DFT results

AlCMn3 (Pm-3m, cubic); AM05; net magnetization: 0.8 μ_B/atom; vs measured: saturation moment per atom 0.726 μB (powder, 77 K, Faraday balance)
CoFeNi(100) surface (I4mm, tetragonal), 3.7 Å slab; r2SCAN meta-GGA; net magnetization: 1.9 μ_B/atom